Computed values

rock-salt InAs by r2SCAN => volume 22.9 Å³/atom [expt.: InAs (F-43m): volume 27.79 Å³/atom (diffraction)]
Si-II by MS2 (remark: doubtful: it relaxed to a cell whose proportions differ from the given one's by over 8%) => volume 15.1 Å³/atom [expt.: Si (Fd-3m): volume 20.02 Å³/atom (diffraction)]
ordered MoS1.5Se0.25Te0.25 in #6, at a pressure of 2 GPa by GFN1-xTB (tight binding) (remark: doubtful: it relaxed to a cell whose proportions differ from the given one's by over 8%) => volume 17.8 Å³/atom
HgZnS2 in P3m1 by PBEsol => volume 22.1 Å³/atom